{"formula": "NiAs-type manganese antimonide", "sg": "P6₃/mmc", "xc": "PBEsol", "frequency of the lowest Γ-point optical mode (negative values denote imaginary frequencies) [cm-1]": 125.0}
{"formula": "monoclinic Mo₃WS₈", "sg": "Cm", "case": "+1% uniaxial strain parallel to [001]", "xc": "PBE+D3(BJ)", "static dielectric constant": 13.0}
{"formula": "monoclinic SnSiO₄", "sg": "Pc", "case": "biaxially strained by -2% in the (001) plane", "xc": "HSE06@PBE", "computed energy band gap [eV]": 4.55}
{"formula": "monoclinic InBNSb", "sg": "Cm", "xc": "PBE+D3(BJ)", "minimum first-shell distance around In [Å]": 2.281, "maximum distance from In to its first-shell neighbors [Å]": 2.386}
{"formula": "monoclinic SnGe", "sg": "Cm", "case": "biaxially strained by +0.5% in the (001) plane", "xc": "PET-OMat-S (machine-learned potential)", "atomic volume [Å³/atom]": 24.0}
{"formula": "Al2PAs", "sg": "P3m1", "xc": "r2SCAN+D3(BJ)", "orientationally averaged electronic relative permittivity εr,∞": 7.709}
{"formula": "rhombohedral PtSr₄O₆", "sg": "R3̄c", "case": "-1% uniaxial strain parallel to [11̄00]", "xc": "PBEsol", "atomic volume [Å³/atom]": 14.6, "experiment": "unstrained PtSr4O6 (R-3c): volume = 14.81 Å³/atom (diffraction)"}
{"formula": "α-NiS", "sg": "P63/mmc", "case": "+1% uniaxial strain along [1-100]", "xc": "PBEsol", "atomic volume [Å³/atom]": 12.8, "experiment": "unstrained NiS (P63/mmc): volume = 13.71 Å³/atom (300 K, diffraction)"}
{"formula": "orthorhombic MoWO₆", "sg": "Pmn2₁", "xc": "rev-vdW-DF2", "atomic volume [Å³/atom]": 12.7}
{"formula": "orthorhombic NiCoSrBaO₅", "sg": "Pmmm", "case": "P = 8 GPa", "xc": "PBE+U", "atomic volume [Å³/atom]": 12.3}
{"formula": "tetragonal Pb₂MgTeO₆", "sg": "P4/mmm", "case": "33% unlike-species pairs, P4/mmm ordering", "xc": "PBE", "mass per unit volume [g cm⁻³]": 8.167, "⟨dNN⟩ [Å]": 2.091}
{"formula": "rhombohedral Fe₉WTi₂", "sg": "R3m", "xc": "PBE", "magnetic moment per atom [μB per atom]": 1.29}